Formula & Space group & Theory & Remark & Result & measured \\
\hline
Tl$_4$CdI$_6$ & P4/mnc & revTPSS & - & formation energy -0.62 eV per atom & - \\
Sr$_3$Ga$_3$TaSi$_2$O$_{14}$ & P321 & revPBE & - & calculated E$_g$^dir 3.90 eV & - \\
B1 LiH & - & vdW-DF2 & - & formation energy -0.56 eV per atom & formation enthalpy = -90.54 kJ/mol (powder, 298.15 K, National Bureau of Standards evaluation of thermochemical measurements) \\
C15 GdFe2 & Fd-3m & BEEF-vdW & - & Gd spin magnetic moment m$_s$ 7.41 Bohr magnetons; Fe spin magnetic moment m$_s$ 2.35 Bohr magnetons & - \\
R-phase BiFeO$_3$ & - & vdW-DF2 & in its own antiferromagnetic order & total magnetic moment per atom 0.00 μ_B/atom & BiFeO3 (perovskite): saturation moment per atom = 0.01 μB (in a saturating field, 5 K, weak ferromagnetism of canted antiferromagnet, epitaxial film, SQUID magnetometry) \\
wolframite InNbO$_4$ & - & r2SCAN0 & - & calculated E$_g$^dir 6.20 eV & - \\
SrMgF$_4$ & P2$_1$ & r2SCANh & - & calculated E$_g$^dir 8.81 eV & - \\
SrMn$_2$As$_2$ & P$\bar{3}$m1 & PBE0 & in its own antiferromagnetic order & total magnetic moment per atom 0.00 μ_B/atom & - \\
NiCr2O4 & Fd-3m & LAK & - & elastic stiffness coefficient c$_{33}$ 256 GPa; elastic stiffness coefficient c$_{44}$ 85.6 GPa; elastic stiffness coefficient c$_{66}$ 85.6 GPa & C44 = 83.5 GPa (spinel) \\
Tl$_2$Te$_3$ & Cc & SCAN & - & lattice parameter a 11.987 Å; cell length b 6.756 Å; cell length c 10.280 Å; angle between the a and c axes 121.58 ° & - \\
full-Heusler Ru$_2$TiSi & - & LAK & - & calculated E$_g$^dir 0.83 eV & - \\
eulytite-type Bi$_4$Ge$_3$O$_{12}$ & - & PBE0 & - & formation energy -1.49 eV per atom & - \\